Calculations on Yb3InC [No. 221] (ε_[111] = -0.5%, uniaxial) with SCAN yield a N(E) within ~0.2 eV of E_F of 1.440 states/eV per atom. With PBE+U, we obtain for RbCo2O3 [No. 166] a ΔH_f of -1.33 eV/atom. With r2SCAN+D3(BJ), we obtain for C2Cl4N3Bi [No. 63] a ΔH_f of 0.03 eV/atom. Calculations on Cd7ZnS7Se [R3m] with SevenNet-l3i5 (machine-learned potential) yield an isotropic shear modulus μ (Hill approximation) of 15.76 GPa, a Young's modulus E in the Hill approximation of 43.05 GPa, an elastic stiffness coefficient c11 of 78.45 GPa, an elastic stiffness coefficient c12 of 42.57 GPa, an elastic stiffness coefficient c13 of 38.49 GPa and an elastic stiffness coefficient c33 of 86.26 GPa. With PBEsol, we obtain for LiCoSi2O6 [No. 146] a theoretical direct band gap of 1.690 eV. With LDA, we obtain for SnGe2O6 [No. 162] a ΔH_f of -2.02 eV/atom. With r2SCAN, we obtain for GdZn2SiGe [No. 123] a magnetization M of 1.44 μB/atom. With HSE06, we obtain for MnTe [P63/mmc] (remark: not the ground state) a magnetization M of 2.31 μB/atom. With r2SCAN+D3(BJ), we obtain for C4H8N10O8 [P-1] (-3% biaxial strain in the (001) plane) a first-shell H bond distance (max.) of 1.031 Å and an ε_⊥ (normal to the (001) plane) of 3.816 %. Calculations on FeI3 [R-3] with r2SCAN+rVV10 yield a density of 5.191 g cm⁻³, a ⟨d_NN⟩ of 2.766 Å, a cell parameter a of 6.953 Å, a cell parameter along the c axis of 20.01 Å and a Fe-site bond length averaged over the 6 nearest neighbours of 2.767 Å. Calculations on ditungsten boride (W2B) [No. 140] with LDA yield a N(E) within ~0.2 eV of E_F of 0.592 states/eV per atom. With HSE06, we obtain for trigonal barium disilicide [No. 164] (+1.6% uniaxial deformation along [11-20], cell otherwise fixed) a N(E) within ~0.2 eV of E_F of 0.208 states/eV per atom and a ⟨v_F⟩ of 6.692 10⁵ m/s. With r2SCAN, we obtain for Al4Ti3C6 [No. 166] (in the unit cell of Al4Zr3C6) a ⟨d_NN⟩ of 2.130 Å and a Ti-site bond length averaged over the 6 nearest neighbours of 2.319 Å. Calculations on HfSe [No. 194] with HSE06 yield a theoretical E_gap of 0.00 eV. With r2SCAN, we obtain for RuPN [No. 14] a density of 6.945 g cm⁻³, a ⟨d_NN⟩ of 1.843 Å, a cell parameter a of 5.362 Å, a unit-cell edge length b of 5.413 Å, a cell parameter along the c axis of 5.359 Å and a lattice angle β of the conventional cell of 116.1 degrees. Calculations on SiCl4 [I-43m] with LDA yield a directional harmonic mean hole mass ⟨1/m_h*⟩⁻¹ of 1.695 m_0. Experiment gives LaAlO3 (R-3c) a volume of 10.85 Å³/atom (diffraction). Calculations on rhombohedral perovskite LAO with PBEsol yield an atomic volume of 10.8 A^3/atom. With PBEsol, we obtain for MnFeNi4Ga2 [No. 123] a magnetization M of 0.91 μB/atom. Calculations on RbKNaAgF6 [No. 216] with SevenNet-0 (machine-learned potential) yield a speed of sound (longitudinal, polycrystalline) of 3.688 km/s, a transverse elastic wave velocity in the polycrystal of 1.980 km/s and a Debye characteristic temperature from elastic data of 257.5 K. With GFN1-xTB (tight binding), we obtain for WMo2Se6 [No. 187] (+3% biaxial (0001) strain at constant perpendicular cell length) (remark: doubtful: it relaxed to a cell whose proportions differ from the given one's by over 8%) an average electron effective mass of 0.98 m_0. Calculations on A15 Nb3Au (biaxial ε_∥ = -1.2%, (001) plane) with BEEF-vdW yield a N(E) within ~0.2 eV of E_F of 1.479 states/eV per atom, a strain energy per atom of 6.435 meV/atom and a half-trace of the in-plane stress tensor (compression negative) of -4.640 GPa. Calculations on SnWS2Se2 [Pm] (at 4 GPa) with r2SCAN+rVV10 yield an atomic volume of 20.9 A^3/atom. Calculations on Li5PTe [No. 123] with r2SCAN yield a K_0 of 35 GPa. Calculations on ordered Al1.25Ga0.75NAs [No. 8] with PBEsol yield a ΔH_f of -0.23 eV/atom. With r2SCAN, we obtain for Cs2KYBr6 [Fm-3m] (+1.2% biaxial strain in the (001) plane) a theoretical direct band gap of 4.875 eV. With rev-vdW-DF2, we obtain for Ni2Ru3 [Immm] a theoretical E_gap of 0.00 eV. With r2SCAN+D3(BJ), we obtain for PdNb2Se6 [C2/m] (+1.5% biaxial strain in the (100) plane) a theoretical E_gap of 0.00 eV. With MACE-MPA-0 (machine-learned potential), we obtain for ordered HfPtZn0.75Cd0.25 [No. 2] (biaxial ε_∥ = +2.4%, (010) plane) a strain energy per atom of 15.45 meV/atom and a half-trace of the in-plane stress tensor (compression negative) of 5.648 GPa. Calculations on HgBe7S6Se2 [No. 156] with r2SCAN yield a ΔH_f of -0.96 eV/atom. Calculations on Ag2SnSbSe4 [No. 10] with r2SCAN yield a N(E) within ~0.2 eV of E_F of 0.209 states/eV per atom. Calculations on BaPd2O3 [No. 65] with rMS-RPBEl (remark: doubtful: it includes the strain energy of another functional's geometry) yield a ΔH_f of -1.01 eV/atom. Experimentally, C6H4BrNO (P21) has a volume of 11.84 Å³/atom (100 K, diffraction). Calculations on C6H4BrNO [No. 4] with r2SCAN+D3(BJ) yield an atomic volume of 11.9 A^3/atom.